| compound | space group | case | theory | remark | result | experimental value |
|---|---|---|---|---|---|---|
| tetragonal AlRuTi₂ | P4/mmm, #123 | - | MACE-MPA-0 (machine-learned potential) | - | atomic volume 15.1 Å³ per atom | - |
| tetragonal Sn₂Pb₃SeTe₄ (100) | I4mm, #107 | 6.7 Å slab | DFT (r2SCAN) | doubtful: it includes the strain energy of another functional's geometry | E_surf 0.39 J/m² | - |
| NaLaO2 | R-3m | Hg substituting for Na, 1 in 7 | revPBE+D3(BJ) | doubtful: it includes the strain energy of another functional's geometry | substitution energy 3.15 eV | - |
| rock-salt BaS | Fm-3m | (110) surface, 11.2 Å film | PBE+D3(BJ) | - | calculated bandgap 1.64 eV | bulk BaS (Fm-3m): band gap = 4.0 eV |
| orthorhombic PtCoFe₂ (001) | Cmcm, #63 | 4.1 Å slab | DFT (PBEsol) | - | total magnetic moment per atom 2.04 Bohr magnetons per atom | - |
| PtCuAl | Ima2 | (010) surface, 9.8 Å film | RPBE | doubtful: it includes the strain energy of another functional's geometry | E_surf 1.33 J/m² | - |
| trigonal NaK₂Cl₃ | P3̄m1, #164 | substitutional mercury on the sodium site (Hg_Na), 1 out of 4 | DFT (PBE) | - | substitution energy 3.44 eV | - |
| trigonal Cd₃Mg₃SeTe₅ | P3m1, #156 | neutral cadmium-on-tellurium antisite (Cd_Te) (site 1 of 5), 36 atoms per supercell | DFT (r2SCAN) | - | mean radial displacement of the defect's first coordination shell (positive outward) 0.000 Å; largest displacement magnitude among host-lattice atoms 0.170 Å | - |
| HfSeTe | - | nanosheet | MS2 | - | electron work function 4.86 eV | - |
| RuNiSi2 | Pmn21 | - | PET-OMat-S (machine-learned potential) | - | bulk modulus K 190 GPa | - |
| rutile TiO₂ (110) | P4₂/mnm, #136 | 13.0 Å slab | DFT (PBE) | - | ionisation energy 7.32 eV | ionisation energy = 8.2 eV ((110) face) |
| ScInGaAlS6 | R3 | Zn substituting for Ga, 1 in 4 | DFT (PBE) | - | a 6.348 Å; c lattice constant 17.32 Å; average nearest-neighbor distance at the 6-coordinate dopant site 2.521 Å; ΔV/V (per-atom volumes) 0.126 % | - |
| rock salt GeC | Fm3̄m, #225 | - | DFT (r2SCAN) | - | DOS near E_F (about ±0.2 eV) 0.387 states/eV per atom; average v_F 7.159 10⁵ m/s | - |
| monoclinic Si₃C₂Ge | Pm, #6 | substitutional arsenic on the germanium site (As_Ge) (site 1 of 2), 1 out of 4 | DFT (PBE) | - | DOS near E_F (about ±0.4 eV) 0.136 states/eV per atom | - |
| fluorite-type LuH₂ | Fm3̄m, #225 | neutral hydrogen self-interstitial (Hᵢ), supercell of 24 atoms, under hydrogen-rich conditions | DFT (PBEsol) | - | formation enthalpy -0.35 eV | - |
| HfZrTi2O8 | C222 | - | DFT (LDA) | - | atomic volume 12.4 Å³ per atom | - |
| rhombohedral SnCdGe₂Te₂ | R3m, #160 | - | PBE+D3(BJ) | - | DOS near E_F (about ±0.2 eV) 0.244 states/eV per atom | - |
| η-Hf₃N₂ | - | substitutional niobium on the hafnium site (Nb_Hf) (3-fold site), 1 out of 21 | PET-OMat-S (machine-learned potential) | - | substitution energy 0.63 eV | - |
| triclinic Al₅ScY₂N₈ | P1, #1 | - | DFT (LDA) | - | atomic volume 10.2 Å³ per atom | - |
| triclinic Ti₄ZrHfN₆ | P1̄, #2 | neutral titanium-site vacancy (V_Ti) (site 1 of 2), 24 atoms per supercell | DFT (r2SCAN) | - | mean radial displacement of the defect's first coordination shell (positive outward) 0.090 Å; largest displacement magnitude among host-lattice atoms 0.103 Å | - |
| Si2CGe | P3m1 | (11-20) surface, 3.5 Å film | DFT (PBE) | - | ionisation energy 4.48 eV | - |
| ZrO2 | P42/nmc | (100) surface, 10.8 Å film | DFT (PBE) | - | ionisation energy 5.86 eV | - |
| WGe2 | I4/mmm | (001) surface, 4.1 Å film | DFT (PBEsol) | - | DOS near E_F (about ±0.2 eV) 1.238 states/eV per atom | - |
| monoclinic Co₂PtNiO₄ | P2/m, #10 | - | DFT (PBE) | - | DOS near E_F (about ±0.4 eV) 0.453 states/eV per atom; degree of spin polarisation around E_F -2.69 % | - |